formula & symmetry & system & experimental value & functional & remark & result \\
\hline
B2 RuTa & Pm-3m & at 4.5 GPa & RuTa (Pm-3m) at ambient pressure: volume = 16.19 Å³/atom (diffraction) & AM05+SOC & - & volume 15 Å³/atom \\
Ag2SiS3 & P2_1/c & - & - & rMS-RPBEl & - & computed smallest direct gap 1.901 eV \\
C24H16F4I2N2 & P-1 & +2.4% uniaxial strain along [010] & - & r2SCAN+D3(BJ) & - & hole mass (harmonic mean over directions) 2.816 m_e \\
copper indium ditelluride (CuInTe2) & I-42d & - & Poisson's ratio = 0.313, longitudinal speed of sound = 3.516 km/s (polycrystal, 295 K, ultrasonic pulse-echo), transverse speed of sound = 1.85 km/s (at room temperature, by ultrasonic pulse-echo, on a polycrystal), Debye temperature = 195 K (chalcopyrite) & PET-MAD-S 1.6 (machine-learned potential) & - & elastic constant C44 28.07 GPa; Poisson's ratio (Hill average) 0.324; longitudinal speed of sound in a polycrystal 3.478 km/s; transverse speed of sound in a polycrystal 1.774 km/s; elastic Debye temperature 189.9 K \\
Al3Mn4Ti2 & P-3m1 & - & - & PBEsol+SOC & - & computed band gap 0.0 eV \\
C12H8AgN5O3 & C2 & - & - & r2SCAN+D3(BJ) & - & computed band gap 1.9 eV \\
InAu6Ge & I4/mmm & - & - & SevenNet-0 (machine-learned potential) & without LO-TO splitting & highest zone-center phonon 139 cm-1 \\
ordered AlAs0.5Sb0.5 & Aem2 & - & - & HSE06 & - & computed band gap 1.7 eV \\
SnCd3SeTe3 & R3m & - & - & PET-OMAD-S (machine-learned potential) & without LO-TO splitting & highest zone-center phonon 166 cm-1 \\
Ni5Ti3 & Cmmm & - & - & MACE-MPA-0 (machine-learned potential) & doubtful: it relaxed to a cell whose proportions differ from the given one's by over 8% & volume 13 Å³/atom \\
C6H6O7 & P212121 & at 0.5 GPa & - & r2SCAN+rVV10 & - & computed band gap 4.9 eV \\
Al2TaTi3C2 & P3m1 & (10-10) biaxial strain, ε = +1.5% & - & vdW-DF3-opt2 & - & density of states within about 0.2 eV of the Fermi level 0.373 states/eV per atom \\
Ga7InSe5S3 & P3m1 & (0001) biaxial strain, ε = -1.5% & - & r2SCAN+D3(BJ) & - & hole mass (harmonic mean over directions) 0.440 m_e; energy relative to the unstrained cell 4.559 meV/atom; mean in-plane stress, positive in tension -1.997 GPa \\
Ir8Si & I4/mmm & - & - & optB88-vdW & - & density of states within about 0.2 eV of the Fermi level 1.149 states/eV per atom \\
alpha-Sr2VO4 & I4/mmm & +1.5% biaxial strain in the (001) plane & - & LAK & - & density of states within about 0.2 eV of the Fermi level 0.369 states/eV per atom; spin polarisation near the Fermi level 99.94 %; largest spin moment on one atom 1.008 μB \\
Pb4Co6ZrSi2 & P-6m2 & - & - & PBEsol & - & density 11.17 g/cm³; mean distance to the nearest neighbour 2.580 Å; lattice constant a 5.239 Å; lattice constant c 8.316 Å; mean distance from the Pb site to its first shell of neighbours 2.666 Å \\
Al2Rh3Ni3 & Pmmm & - & - & PBEsol & - & density of states within about 0.2 eV of the Fermi level 1.024 states/eV per atom; spin polarisation near the Fermi level -6.51 %; largest spin moment on one atom 0.260 μB \\
GeSb6S10 & R-3m & (0001) biaxial strain, ε = +3% & - & B3PW91 & - & computed smallest direct gap 1.200 eV \\
C6H14F2N2O10Sn2 & P-1 & - & - & TASK & doubtful & hole mass (harmonic mean over directions) 2.816 m_e \\
YAgTe2 & P-3m1 & - & - & AM05 & - & elastic constant C33 94.32 GPa; elastic constant C44 21.91 GPa; Poisson's ratio (Hill average) 0.323; longitudinal speed of sound in a polycrystal 3.567 km/s; transverse speed of sound in a polycrystal 1.824 km/s; elastic Debye temperature 201.7 K \\
Nb5Ba2O9 & P4/mmm & - & a = 4.172, c = 12.24 Å (X-ray diffraction) & r²SCAN & - & lattice constant a 4.179 Å; lattice constant c 12.24 Å; density 6.857 g/cm³; mean distance to the nearest neighbour 2.163 Å; shortest distance from O to its first shell of neighbours 1.966 Å; longest distance from O to its first shell of neighbours 2.162 Å \\
NbMnRhAl & F-43m & - & - & OFR2 & - & formation energy -0.5 eV/atom \\
AuKSe2O8 & P-1 & using the KAuS2O8 cell parameters & - & LDA & - & computed smallest direct gap 1.935 eV \\
In4GaN4Bi & R3m & - & - & SevenNet-0 (machine-learned potential) & - & formation energy 0.1 eV/atom \\
TaYN2O & C2/m & - & - & r²SCAN & doubtful: it includes the strain energy of another functional's geometry & energy relative to the Fmmm structure -15.61 meV/atom \\
NbZrSiGe & Pmmm & (100) biaxial strain, ε = +0.5% & - & r²SCAN & - & volume 18 Å³/atom \\
coesite (SiO2) & C2/c & +1.6% biaxial strain in the (010) plane, other dimensions held & unstrained SiO2 (P42/mnm): optical gap = 8.75 eV (single crystal, 290 K, optical absorption threshold) & DSH & - & computed smallest direct gap 10.07 eV \\
Ta2Pb2BaO8 & R3m & - & - & r²SCAN & - & electron effective mass 1.02 m_e \\
In3B2P5 & P4/mmm & - & - & PBEsol & - & computed band gap 0.0 eV \\
Pd5VSi & P4/mmm & using the TiPd5Si cell parameters & - & PBEsol & - & bulk modulus 187 GPa \\
MoNb & Pm-3m & under uniaxial strain of -3% in the [110] direction & - & PET-OMAD-S (machine-learned potential) & - & energy relative to the unstrained cell 6.627 meV/atom; uniaxial stress, positive in tension -4.417 GPa \\
Ti2N2BrI & Pmm2 & - & - & HSE06+D3(BJ) & - & volume 19 Å³/atom \\